First-principles data

HSE06 gives boron nitride (BN) in Pm-3n a calculated direct band gap of 2.93 eV. Experimentally, BN (hexagonal (h-BN), P63/mmc) has a smallest direct gap of 6.4 eV (film, 300 K, photocurrent spectroscopy).

r2SCAN+rVV10 predicts that BiSb3SiTe3 in C2/m has a volume per atom of 33 A^3/atom.